Computed values

Formula	Space group	Case	Functional	Remark	Result	measured
KNaCd2Sb2	P-3m1	(11-20) surface, 7.2 Å film	HSE06	-	calculated minimum direct band gap 0.567 eV	-
PtGeTe (010) surface	Pca2$_1$	6.3 Å film	r2SCAN+rVV10	-	calculated minimum direct band gap 0.821 eV	-
ordered In$_{0.25}$Al$_{0.75}$N (11$\bar{2}$0) surface	R3m	4.8 Å film	HSEsol+SOC	-	calculated minimum direct band gap 2.029 eV	-
Al$_3$BNP$_3$ (010) surface	Cm	7.0 Å film	HSE12	-	calculated minimum direct band gap 2.226 eV	-
Ga$_5$NP$_4$ (100) surface	Imm2	7.4 Å film	HSE06@PBE	-	calculated minimum direct band gap 2.362 eV	-
HgBa$_2$O$_2$Br$_2$ (010) surface	C2/m	6.4 Å film	HISS+SOC	-	calculated minimum direct band gap 4.607 eV	-
Ga5As2Sb3	I-4m2	(100) surface, 4.2 Å film	HSEsol	-	calculated minimum direct band gap 1.367 eV	-
FrNa2AsS4	I-42m	-	HISS	-	calculated minimum direct band gap 3.871 eV	-
SrCaSi	F-43m	-	rSCAN	-	calculated minimum direct band gap 0.608 eV	-
Ca2CdSb2	Pnma	-	HISS+SOC	-	calculated minimum direct band gap 0.719 eV	-
In2PAs	Pca21	(100) surface, 10.9 Å film	GW (G₀W₀@r2SCAN)	-	calculated minimum direct band gap 1.240 eV	-
TiSnPt$_2$Se$_8$ (titanium tin platinum selenide)	Cm	freestanding sheet, 3 layers	HSE06+D3	-	calculated minimum direct band gap 1.314 eV	-
ScTaS$_4$ (scandium tantalum sulfide)	P2/m	freestanding sheet, 2 layers	vdW-DF	-	calculated minimum direct band gap 0.269 eV	-
InTe (indium telluride)	R$\bar{3}$m	freestanding sheet, 3 layers	HSE06+D3	-	calculated minimum direct band gap 1.337 eV; harmonic mean of the directional hole effective masses 3.801 m0	InTe (P63/mmc): band gap 1.8 eV (film, 2 layers, scanning tunnelling spectroscopy)
AlGaNSb (010) surface	Cc	3.7 Å film	HSE06	-	calculated minimum direct band gap 2.291 eV	-
Y$_2$SnTe$_4$ (yttrium tin telluride)	C2/m	-	r2SCAN+D3(BJ)-ATM	-	calculated minimum direct band gap 1.231 eV	-
K2NiF4-type SnBa$_2$O$_4$ (100) surface	-	4.2 Å film	HSE12	-	calculated minimum direct band gap 4.024 eV	-
NaLi4NBr2	R-3m	(11-20) surface, 7.6 Å film	HSE12s	-	calculated minimum direct band gap 2.180 eV	-
MgCuAs	P3m1	(11-20) surface, 4.1 Å film	HSE12s	-	calculated minimum direct band gap 1.270 eV	-
Ca$_6$Sn$_2$O (calcium tin oxide)	P$\bar{3}$m1	(10$\bar{1}$0)-oriented surface, 11.9 Å film	HISS	-	calculated minimum direct band gap 0.635 eV	-
Na$_2$PdCl$_6$ (sodium palladium chloride)	R$\bar{3}$	-	HSE06+D3	-	calculated minimum direct band gap 2.990 eV	-
hexagonal LaH$_3$O$_3$ (0001) surface	-	7.6 Å film	HSE06	-	calculated minimum direct band gap 5.733 eV	-
Rh$_2$MoO$_6$ (rhodium molybdenum oxide)	P4$_2$/mnm	(001)-oriented surface, 4.5 Å film	HSE06	doubtful	calculated minimum direct band gap 1.423 eV	-
PtLaSbO$_6$	P312	-	HSE06	-	calculated minimum direct band gap 4.356 eV	-